Calculated properties

Crystal  Space group  System  Method  Remark  Ionization energy [eV]  expt.
CaZrNP  R3m  (11-20) surface, 7.1 Å film  BLYP  -  3.13  -
CaMgO4  P21/c  (001) surface plane, 10.3 Å film  LDA  -  4.89  -
orthorhombic lead(II) oxide  -  atomically thin sheet, 2 layers  HSEsol  -  5.39  -
2H-zinc selenide  -  (11-20) surface plane, 6.1 Å film  PBE  -  5.92  ZnSe (F-43m): ionisation energy 6.82 eV (vacuum-cleaved surface)
zinc oxide  -  (10-10) surface plane, 5.7 Å film  optB88-vdW  -  5.95  ionisation energy 7.82 eV ((10-10) face)
ScGaMgO4  R3m  (11-20) surface plane, 6.7 Å film  revTPSS  -  5.84  -
ferroelectric LiNbO3  R3c  (11-20) surface, 5.1 Å film  PBEsol  -  6.81  -
lithium chloride  -  (110) slab, about 7 Å thick, with Na for the outermost Li  PBE  -  6.04  -
GeSi2N4  P21/m  (010) surface plane, 7.5 Å film  HSE06@PBE  -  6.71  -
ordered AlTe0.5Se0.5  R3m  atomically thin sheet, 3 layers  r²SCAN+rVV10  doubtful  5.25  -
zinc germanium nitride  R3m  (11-20) surface plane, 6.4 Å film  PBE  -  5.61  -
Sr2ZrTiO6  I4/m  (100) surface plane, 11.2 Å film  vdW-DF  -  5.96  -
greenockite (cadmium sulfide)  -  (11-20) surface plane, 4.1 Å film  PBEsol  -  6.16  CdS (P63mc): ionisation energy 7.21 eV
chalcopyrite copper indium sulfide  -  (110) surface plane, 3.9 Å film  PBE  -  5.39  CuInS2 (I-42d): ionisation energy 5.05 eV
In2AlNP2  P3m1  (11-20) surface, 5.8 Å film  r²SCAN  -  5.28  -
RbLi2H3  P-3m1  (11-20) surface, 5.0 Å film  PBE  doubtful: the cells may differ in a second way, such as a distortion that only some of them made, so their differences needn't come from the stated change  3.93  -
zinc sulfide  -  (110) slab, about 10 Å thick, with O for the outermost S  HSE06+D3(BJ)  -  6.18  -
sodium lutetium sulfide  R-3m  (11-20) surface plane, 5.7 Å film  LDA  -  4.78  -
molybdenum disulfide  -  atomically thin sheet  HSE03  -  6.20  -
beta-GaSe  P63/mmc  sheet, 4 layers  HSE06@PBE  -  5.61  GaSe (phase not stated): ionisation energy 5.4 eV
calcium chloride  Fm-3m  (110) surface plane, 9.4 Å film  PBEsol  -  6.31  -
PbCdTe2  R-3m  (11-20) surface, 4.4 Å film  LDA  -  5.05  -
AlInO3  P63/mmc  (10-10) surface plane, 5.6 Å film  PBEsol  -  6.07  -
zinc silicon nitride  P3m1  (11-20) surface plane, 9.2 Å film  RPBE  -  4.83  -